Simulation summary

[rev-vdW-DF2] Zr2Ge [P4/nmm]: mean density of states in a window of roughly ±0.2 eV centred on EF = 0.640 states/eV per atom
[vdW-DF-C09] rhombohedral In2Al2PBi3 [R3m]: V/N = 32.2 Å^3/atom
[LDA] monoclinic K2SnBr4 [C2/m]: V/N = 31.6 Å^3/atom
[r2SCAN] monoclinic YAuLi [Cm]: mean density of states in a window of roughly ±0.4 eV centred on EF = 0.695 states/eV per atom, highest phonon frequency at q = 0 for the cell used in the calculation = 413.6 1/cm
[PBEsol] Pt3Ag [P-6m2]: basal-plane ρλ = 4.879 10⁻¹⁶ Ω m², c-axis resistivity–mean free path product = 12.42 10⁻¹⁶ Ω m²
[PBEsol] monoclinic Y4ScInN6 [Pm]: mh* (harmonic average over directions) = 0.394 m_0, Voigt–Reuss–Hill shear modulus = 110.2 GPa, Young's modulus (Voigt–Reuss–Hill average) = 272.4 GPa, highest phonon frequency at q = 0 for the cell used in the calculation = 595.6 1/cm, ΔH_mix relative to Sc5InN6 (P2/m) and Y5InN6 (P2/m) = 28.52 meV per atom, Poisson's ratio νH in the Hill approximation = 0.235
[LDA] trigonal SnPbGe2Te6 [P312]: mean density of states in a window of roughly ±0.2 eV centred on EF = 0.375 states/eV per atom
[SevenNet-0 (machine-learned potential)] tetragonal Al2GeSe [I-42d], (001)-plane biaxial strain: +2%: strain energy per atom = 3.489 meV per atom, average in-plane stress (tensile positive) = 1.165 GPa
[HSE06] cubic ScAgCuSn [F-43m]: bulk elastic modulus = 95 GPa
[r2SCAN+D3(BJ)] monoclinic ordered WS1.5Te0.5 [Pm] (remark: without LO-TO splitting): highest optical phonon frequency at Γ = 418 1/cm
[PBEsol] tetragonal VMnGa [I4mm], -1.5% [001] uniaxial strain (remark: without LO-TO splitting): highest optical phonon frequency at Γ = 349 1/cm
[r2SCAN] Zn2HfO4 [Pbam] (remark: without LO-TO splitting): highest optical phonon frequency at Γ = 699 1/cm
[LDA] hexagonal Mg3Ru [P6_3/mmc]: V/N = 16.6 Å^3/atom
[PET-OMat-S (machine-learned potential)] Ta2Mo3N5 [P-6m2]: bulk elastic modulus = 352 GPa
[rigid-ion Morse (force field)] monoclinic BaSr2NiO4 [C2/c]: Voigt–Reuss–Hill shear modulus = 29.47 GPa, Young's modulus (Voigt–Reuss–Hill average) = 77.05 GPa, highest phonon frequency at q = 0 for the cell used in the calculation = 659.7 1/cm, ΔH_mix relative to Ba3NiO4 (R-3c) and Sr3NiO4 (R-3c) = 11.80 meV per atom, Poisson's ratio νH in the Hill approximation = 0.307, polycrystalline longitudinal sound velocity = 4.467 km s⁻¹
[LDA] tetragonal VRuCu2 [P4/mmm] (remark: without LO-TO splitting): highest optical phonon frequency at Γ = 274 1/cm
[PBEsol] monoclinic VNi [P2_1/m], -0.8% [010] uniaxial strain: lowest optical-branch frequency at the BZ center (negative for an imaginary mode) = 132.4 1/cm
[r2SCAN] tetragonal TiSi3C4 [P-4m2]: mh* (harmonic average over directions) = 0.639 m_0
[PET-MAD-S 1.6 (machine-learned potential)] HfPd [Cmcm] (remark: without LO-TO splitting): highest optical phonon frequency at Γ = 182 1/cm
[HSE06] CaC2-type yttrium dicarbide, +2% equibiaxial strain in (001), other strain components zero: lowest optical-branch frequency at the BZ center (negative for an imaginary mode) = 298.5 1/cm
[r2SCAN+D3(BJ)] orthorhombic AsOF [Pna2_1], +1% [001] uniaxial strain: strain energy per atom = 0.116 meV per atom, uniaxial normal stress (compression negative) = 0.225 GPa
[PBEsol] orthorhombic AgCNS [Pnnm], (001)-plane biaxial strain: -2% (remark: without LO-TO splitting): highest optical phonon frequency at Γ = 2142 1/cm; vs expt.: unstrained AgCNS (C2/c): highest zone-centre phonon = 2150 cm⁻¹ (powder, Raman)
[SevenNet-0+D3(BJ) (machine-learned potential)] rhombohedral LiLu2NbO6 [R3]: lowest optical-branch frequency at the BZ center (negative for an imaginary mode) = 102.3 1/cm
[TASK] triclinic Mo4Se5STe2 [P1]: me* = 0.75 m_0
[PBEsol] monoclinic RbVCl6 [C2/m]: lattice parameter along the a axis = 9.776 Å, c-axis lattice parameter = 8.091 Å, density = 2.570 g/cc, mean NN distance = 2.395 Å, conventional unit-cell parameter β = 125.1 °
[rev-vdW-DF2] trigonal SrRu2O6 [P-31m]: V/N = 13.6 Å^3/atom
[HSE06] trigonal Be2ZnAs2 [P3m1]: theoretical bandgap = 0.00 eV
[LDA] tetragonal Sc2NiIn [P4/mmm]: theoretical bandgap = 0.00 eV
[LDA] cubic ordered Al0.25In0.75Se [Pm-3m]: mean density of states in a window of roughly ±0.2 eV centred on EF = 0.405 states/eV per atom
[PET-OMAD-S (machine-learned potential)] cubic gallium tantalate (GaTaO4) [F-43m]: bulk elastic modulus = 94 GPa
[r2SCAN] monoclinic BaSr3Mg2Sb4 [Cm]: theoretical minimum direct band gap = 1.489 eV
[PBEsol] Sr2TiZrO6 [C2/m]: theoretical bandgap = 2.66 eV